Simulation summary

Within PBE+D3(BJ), a (001)-oriented surface of Cd2P3I (space group C2/c) (11.1 Å film) is found to have an E_vac − E_VBM of 4.95 eV.
Within WC, a (111) film of rubidium sulfide (about 9 Å thick, with K for the outermost Rb) is found to have an E_vac − E_VBM of 2.89 eV.
Within DFT-PBEsol, a sheet of BiInBr6 is found to have an E_vac − E_VBM of 7.07 eV.
When the (110) surface of TiO2 (P42/mnm) is measured, the ionisation energy is 8.2 eV ((110) face). A (110)-oriented surface of rutile titanium dioxide (space group P4_2/mnm) (6.4 Å film) was studied in DFT-PBE, where its E_vac − E_VBM equals 7.46 eV.
The (10-11) surface of GeBi2Se2Te2 (space group R-3m) (3.6 Å film) was studied in DFT-r2SCAN, where its E_vac − E_VBM equals 4.49 eV.
Measurements on AlN (P63mc) find an ionisation energy of 9.5 eV (air-exposed epitaxial film, unchanged after sputter and anneal, synchrotron ARUPS). Within DFT-PBE, a (10-10)-oriented surface of aluminum nitride (8.0 Å film) is found to have an E_vac − E_VBM of 5.59 eV.
Within DFT (LDA), a sheet of ordered Sb2Se1.5Te1.5 (space group Cm) (1 layer) (remark: doubtful) is found to have an E_vac − E_VBM of 5.13 eV.
Within HSE06@PBE, a (001)-oriented surface of phase V sodium sulfate (15.6 Å film) is found to have an E_vac − E_VBM of 8.36 eV.
When SiO2 (amorphous) is measured, the ionisation energy is 9.4 eV. Within DFT (LDA), a (0001)-oriented surface of low quartz (silica) (7.3 Å film) is found to have an E_vac − E_VBM of 8.50 eV.
The (10-11) surface of Y2TeO6 (space group R-3) (9.8 Å film) was studied in DFT-PBE, where its E_vac − E_VBM equals 5.94 eV.
A sheet of BiSb3SeTe5 was studied in HSE06@PBE, where its E_vac − E_VBM equals 5.07 eV.
Within DFT-PBE, the (110) surface of CaCl2 (space group Fm-3m) (11.7 Å film) is found to have an E_vac − E_VBM of 6.17 eV.
Within r2SCAN+rVV10, a sheet of r-BN (space group R3m) (4 layers) (remark: doubtful) is found to have an E_vac − E_VBM of 6.09 eV.
Experiment gives GeSe (orthorhombic layered, Pnma) an ionisation energy of 5.48 eV (XPS). Within HSE06@PBE, a sheet of α-GeSe (space group Pnma) (4 layers) is found to have an E_vac − E_VBM of 4.80 eV.
Within PBE+D4, the (110) surface of NaC (space group I41/acd) (12.0 Å film) is found to have an E_vac − E_VBM of 4.97 eV.
Within DFT (LDA), a (010)-oriented surface of ordered Hf0.5Zr0.5O2 (space group Pc) (15.1 Å film) is found to have an E_vac − E_VBM of 7.21 eV.
Within DFT-HSE06, a (100)-oriented surface of aluminum niobate (space group P2_1) (4.9 Å film) is found to have an E_vac − E_VBM of 8.72 eV.
Within HSE06@PBE, the (010) surface of Ag2Se (space group Cmcm) (15.5 Å film) is found to have an E_vac − E_VBM of 5.82 eV.
A (010)-oriented surface of Cd4BeSe2Te3 (space group Cm) (6.5 Å film) was studied in DFT-r2SCAN, where its E_vac − E_VBM equals 5.74 eV.
A sheet of HfSe2 was studied in DFT-HSE06, where its E_vac − E_VBM equals 6.11 eV.
Within HSE06+D4, a (11-20)-oriented surface of ordered Ga0.4In0.6As (space group R3m) (6.3 Å film) is found to have an E_vac − E_VBM of 5.34 eV.
A (001)-oriented surface of sodium antimonite (space group C2/c) (8.7 Å film) was studied in HSE06@PBE, where its E_vac − E_VBM equals 5.33 eV.
The (001) surface of clinopyroxene MgGeO3 (space group C2/c) (7.7 Å film) was studied in HSEsol (remark: doubtful: the cells may differ in a second way, such as a distortion that only some of them made, so their differences needn't come from the stated change), where its E_vac − E_VBM equals 7.71 eV.
Experiment gives SnS2 (P-3m1) an ionisation energy of 6.44 eV (single crystal, 300 K, slight surface contamination, possible band bending, XPS). Within PBE+D3(BJ), a sheet of 2H-SnS2 (space group P-3m1) (1 layer) is found to have an E_vac − E_VBM of 6.74 eV.
Within DFT-HSE06, a sheet of tin monoxide (remark: doubtful: the cells may differ in a second way, such as a distortion that only some of them made, so their differences needn't come from the stated change) is found to have an E_vac − E_VBM of 5.94 eV.
Within DFT (LDA), a sheet of platinum disulfide (space group P-3m1) (4 layers) is found to have an E_vac − E_VBM of 5.51 eV.
When ZnO (P63mc) is measured, the ionisation energy is 7.3 eV (n-type, photoelectric emission). A (110)-oriented surface of B3 zinc oxide (6.5 Å film) was studied in DFT-PBE, where its E_vac − E_VBM equals 6.00 eV.
Within DFT (LDA), the (11-20) surface of InBAs2 (space group R3m) (3.8 Å film) is found to have an E_vac − E_VBM of 5.41 eV.
Neutral S_Se (site 1 of 3) in a sheet of ordered Sb2S0.5Se2.5 (20-atom cell) was studied in DFT-PBEsol, where its E_vac − E_VBM equals 5.39 eV.
Within DFT-PBE, a (110) film of InAs (about 9 Å thick) is found to have an E_vac − E_VBM of 4.89 eV.
Within PBE+D3(BJ), a sheet of Pt3HfSe8 (space group P2/m) (1 layer) is found to have an E_vac − E_VBM of 5.21 eV.
A (11-20)-oriented surface of ordered In0.6Ga0.4P0.8As0.2 (space group R3m) (4.1 Å film) was studied in DFT (LDA), where its E_vac − E_VBM equals 5.50 eV.